Calculated properties

At the MS2 level, cubic SrMgYTaO6 in F-43m (using the BaMgYTaO6 cell parameters) shows an electron band mass of 0.95 m_0.
According to GGA-PBEsol, Sc3S2 in R-3m (-1.5% biaxial strain in the (10-10) plane) has a density of states N(E) averaged over approximately EF ± 0.2 eV of 0.935 states/eV per atom, an energy relative to the unstrained structure of 4.651 meV atom⁻¹ and an average in-plane stress (tensile positive) of -2.558 GPa.
According to SOGGA11-X, Fr2NaLiSe2 in P-4m2 has a calculated minimum vertical band gap of 4.445 eV.
At the revTPSS level, tetragonal Al3NiCu2 in P4mm shows a density of states N(E) averaged over approximately EF ± 0.2 eV of 0.184 states/eV per atom.
According to OFR2, cubic Zr4BN3 in Pm-3m (at p = 8 GPa) has a density of states N(E) averaged over approximately EF ± 0.2 eV of 0.307 states/eV per atom.
According to HSEsol, monoclinic Mn3IrRhSe8 in Cm (at p = 4 GPa) (remark: not the ground state) has a calculated energy gap of 0.00 eV.
At the SG4 level, trigonal CSe2 in P-3m1 (remark: doubtful: it includes the strain energy of another functional's geometry) shows a heat of formation of 1.28 eV atom⁻¹.
According to LDA, hexagonal CePtSi in P63/mmc (remark: doubtful: it includes the strain energy of another functional's geometry) has a heat of formation of -1.02 eV atom⁻¹.
According to MS2, fcc Ir in Fm-3m (ε_biax = +3% in the (110) plane) has a density of states N(E) averaged over approximately EF ± 0.2 eV of 0.960 states/eV per atom, a mean Fermi velocity ⟨vF⟩ of 7.460 10⁵ m/s, an energy relative to the unstrained structure of 61.76 meV atom⁻¹ and an average in-plane stress (tensile positive) of 22.47 GPa.
According to HSE, monoclinic Cs2BaPb2Te4 in C2/m has a calculated energy gap of 1.39 eV.
At the HSE level, rhombohedral YGa6As7 in R3m shows a heat of formation of -0.53 eV atom⁻¹.
According to r²SCAN-L, orthorhombic Mo3Pd5 in Pmm2 has a calculated energy gap of 0.00 eV.
According to GGA-PBEsol, trigonal Nb2Ti3V4 in P-3m1 has a lowest zone-centre optic mode frequency (negative when imaginary) of 78.08 1/cm.
According to GGA-PBEsol, trigonal VFeGaC in P-3m1 (remark: without LO-TO splitting) has a highest-frequency Γ mode without LO–TO splitting of 736 1/cm.
At the r²SCAN level, cubic TiGa3 in Pm-3m shows a heat of formation of -0.33 eV atom⁻¹.
At the HSE level, trigonal ZrMoSi2C4 in P3m1 (P3m1 chemical order, 20% hetero-pairs) (remark: doubtful: it includes the strain energy of another functional's geometry) shows an E_rel (reference: P3m1 ordering, 40% unlike pairs) of -96.83 meV atom⁻¹.
At the vdW-DF2 level, MgP2O6 in P-31m (on the lattice of MgAs2O6) shows a stiffness matrix element C33 of 134.6 GPa, a stiffness matrix element C44 of 37.20 GPa, an isotropic Poisson ratio (VRH) of 0.173, a longitudinal sound velocity vl (polycrystalline) of 6.792 km s⁻¹, an aggregate shear-wave velocity VS of 4.271 km s⁻¹ and a ΘD (elastic) of 633.2 K.
At the GGA-PBEsol level, trigonal Hg5ZnS4Te2 in P3m1 shows a Hill-averaged shear modulus GH of 14.05 GPa, an isotropic Young's modulus in the Voigt–Reuss–Hill (VRH) scheme of 38.68 GPa, a stiffness matrix element C11 of 68.20 GPa, a stiffness matrix element C12 of 42.40 GPa, a stiffness matrix element C13 of 40.12 GPa and a stiffness matrix element C33 of 91.33 GPa.
According to HSE, tetragonal Mg4Sc5Ni in P4/mmm has a density of states N(E) averaged over approximately EF ± 0.2 eV of 0.571 states/eV per atom, a Hill-averaged shear modulus GH of 29.65 GPa, an isotropic Young's modulus in the Voigt–Reuss–Hill (VRH) scheme of 75.57 GPa, a stiffness matrix element C11 of 113.5 GPa, a stiffness matrix element C12 of 15.83 GPa and a stiffness matrix element C13 of 46.03 GPa.
At the rev-vdW-DF2 level, tetragonal CH4N2Se in P4/nmm (at p = 1 GPa) shows a calculated energy gap of 3.54 eV.
According to GGA-PBEsol, CdMoF6 in R-3 has a V/N of 15.3 Å³/atom.
At the r²SCAN level, cubic NaBaTiBiO6 in F-43m (ε_biax = -1% in the (001) plane) (remark: doubtful) shows a reciprocal of the direction-averaged inverse hole effective mass of 1.319 m_0.
At the HSE06+D3 level, orthorhombic N in Immm (at p = 6 GPa) shows a calculated energy gap of 8.40 eV. Experimentally, N2 (Pa-3) has an optical gap of 8.5 eV (film, 6 K, VUV absorption).
At the GGA-PBEsol level, Zr2Ir2SnAl in P-6m2 shows a calculated energy gap of 0.00 eV.